| compound | functional | average volume per atom [Å³/atom] | measured |
|---|---|---|---|
| rocksalt zirconium monocarbide | PBE | 13 | volume 12.98 Å³/atom (298 K, diffraction) |